{"formula": "Ga2In2P3Sb", "sg": "No. 8", "case": "-1.5% biaxial strain in the (010) plane", "xc": "GFN1-xTB (tight binding)", "energy difference ΔE with respect to the unstrained lattice [meV/atom]": 4.023, "average in-plane stress (tensile positive) [GPa]": -1.674}
{"formula": "IrMnO4", "sg": "No. 26", "xc": "rVV10", "atomic volume [Å^3/atom]": 11.4}
{"formula": "CaKSbCl6", "sg": "No. 149", "xc": "hybrid DFT (HSE06)", "remark": "doubtful", "conduction-band effective mass [m_e]": 1.17}
{"formula": "B2 RhFe", "sg": "No. 221", "xc": "vdW-DF-cx", "atomic volume [Å^3/atom]": 13.2, "lab value": "volume 13.41 Å³/atom (diffraction)"}
{"formula": "CaAg2GeS3Se", "sg": "P21", "xc": "hybrid DFT (HSE06)", "⟨d⟩ from the Ca site to its 8 NNs [Å]": 3.072}
{"formula": "Zr3W2", "sg": "I4/mmm", "xc": "OFR2", "N(E) within ~0.2 eV of E_F [states/eV per atom]": 1.480}
{"formula": "Ni2CoNb3Si3", "sg": "No. 156", "case": "+1% biaxial strain in the (0001) plane", "xc": "DFT (LDA)", "remark": "doubtful: the average over energy may be far from the value at the Fermi level itself, and can even change the other way", "N(E) within ~0.2 eV of E_F [states/eV per atom]": 0.518}
{"formula": "AlScLu2O6", "sg": "No. 12", "case": "-3% uniaxial strain along [010]", "xc": "hybrid DFT (HSE06)", "calculated E_g^dir [eV]": 5.468, "harmonic average of the effective mass of holes over crystal directions [m_e]": 1.059}
{"formula": "BSe", "sg": "No. 160", "xc": "RPA@r²SCAN", "ΔH_f [eV/atom]": -0.27}
{"formula": "Ga2ZnIr2Co2Cr", "sg": "No. 99", "xc": "rVV10", "total magnetic moment per atom [Bohr magnetons per atom]": 0.35}
{"formula": "Ag4MoTe4", "sg": "I-42m", "xc": "vdW-DF-C09", "total magnetic moment per atom [Bohr magnetons per atom]": 0.22}
{"formula": "SnInSb", "sg": "No. 8", "xc": "hybrid DFT (HSE06)", "calculated E_gap [eV]": 0.00}
{"formula": "Pt3In", "sg": "I4/mmm", "case": "+1.6% uniaxial strain along [110]", "xc": "hybrid DFT (HSE06)", "atomic volume [Å^3/atom]": 16.3, "lab value": "unstrained Pt3In (Pm-3m): volume 15.86 Å³/atom (diffraction)"}
{"formula": "Mn3Cu5", "sg": "P2/m", "xc": "DFT (PBEsol)", "⟨d⟩ from the Cu site to its 12 NNs [Å]": 2.556}
{"formula": "C6H4F4Cl2N2", "sg": "No. 2", "xc": "r²SCAN+rVV10", "remark": "doubtful: it includes the strain energy of another functional's geometry", "ΔH_f [eV/atom]": -0.56}
{"formula": "GeSi5", "sg": "No. 164", "case": "+1% uniaxial strain along [0001]", "xc": "DFT (PBEsol)", "energy difference ΔE with respect to the unstrained lattice [meV/atom]": 1.083, "uniaxial stress (+ tensile, − compressive) [GPa]": 1.698}